Calculations on rhombohedral KNbO3 (R3m) (at 6 GPa) with r2SCAN+rVV10 (remark: doubtful) yield a hole effective mass mh* harmonically averaged over directions of 1.431 mₑ.
With GGA-PBE, we obtain for wurtzite BN a hole effective mass mh* harmonically averaged over directions of 0.694 mₑ, a GH of 383.2 GPa, a polycrystalline Young's modulus (Hill) of 856.9 GPa, a single-crystal elastic constant C11 of 927.4 GPa and a single-crystal elastic constant C12 of 130.9 GPa. In experiments on BN (cubic, F-43m), the shear modulus is 409 GPa. In experiments on BN (phase not stated), the Young's modulus is 83 GPa (ceramic, hot pressed, about 5% porosity).
With GGA-PBEsol, we obtain for akimotoite (MgSiO3) (R-3) (at 12 GPa) (remark: doubtful) a hole effective mass mh* harmonically averaged over directions of 2.253 mₑ.
With DFT-LDA, we obtain for 2H-CuGaO2 (P63/mmc) (remark: doubtful) a hole effective mass mh* harmonically averaged over directions of 2.702 mₑ.
Calculations on Ge2STe (R3m) (-0.5% (0001) biaxial strain) with rev-vdW-DF2 yield a hole effective mass mh* harmonically averaged over directions of 0.224 mₑ, a GH of 26.31 GPa, a polycrystalline Young's modulus (Hill) of 64.71 GPa, a single-crystal elastic constant C11 of 102.4 GPa and a single-crystal elastic constant C12 of 28.25 GPa.
With GGA-PBE, we obtain for zinc blende SiC (at p = 10 GPa) a hole effective mass mh* harmonically averaged over directions of 0.499 mₑ. As measured, SiC (3C, F-43m) at ambient pressure has a hole mass of 0.45 m_e.
Calculations on AlN with TPSS yield a hole effective mass mh* harmonically averaged over directions of 0.645 mₑ.
Calculations on cubic BaF2 (Fm-3m) (at 2.5 GPa) with LAK (remark: doubtful) yield a hole effective mass mh* harmonically averaged over directions of 3.535 mₑ.
With WC, we obtain for MgO a hole effective mass mh* harmonically averaged over directions of 0.848 mₑ.
Calculations on zinc-blende BP (F-43m) (at 6 GPa) with GLLB-SC yield a hole effective mass mh* harmonically averaged over directions of 0.285 mₑ.
With LAK, we obtain for zinc-blende CdTe (F-43m) (at 4.5 GPa) a hole effective mass mh* harmonically averaged over directions of 0.231 mₑ. In experiments on CdTe (F-43m) at ambient pressure, the hole mass is 0.72 mₑ (of the heavy hole).
With AM05, we obtain for LiN3 (R-3m) (remark: doubtful) a hole effective mass mh* harmonically averaged over directions of 2.113 mₑ.